Computed values

Sr3Ga3TaSi2O14 [No. 150] was studied in r²SCAN, where its volume equals 13 Å³ per atom. Measurements on Sr3Ga3TaSi2O14 (P321) find a volume of 13.15 Å³/atom (diffraction).
Within r²SCAN, TlHCO2 [No. 52] is found to have a volume of 16 Å³ per atom.
HfPSe [No. 62] was studied in r²SCAN, where its volume equals 25 Å³ per atom.
Within r²SCAN, Cs6Gd4O9 [P-3m1] is found to have a volume of 25 Å³ per atom.
NaMg5O5F [No. 123] was studied in r²SCAN, where its volume equals 10 Å³ per atom.
Within r²SCAN, ScNi3 [No. 194] is found to have a volume of 13 Å³ per atom.
Within r²SCAN, Ca2Zr5N8 [C2/m] is found to have a volume of 13 Å³ per atom.
ZrAl3-type Pd3Tl [No. 139] was studied in r²SCAN, where its volume equals 17 Å³ per atom.
Sr8Mn8O21 [No. 10] was studied in r2SCAN+U, where its volume equals 12 Å³ per atom.
Pb3Mg4TiO12 [No. 146] was studied in r2SCAN+rVV10, where its volume equals 12 Å³ per atom.
ZrPtAu [No. 62] was studied in r²SCAN, where its volume equals 18 Å³ per atom.
Within r²SCAN, Ir2GeSi [No. 11] is found to have a volume of 15 Å³ per atom.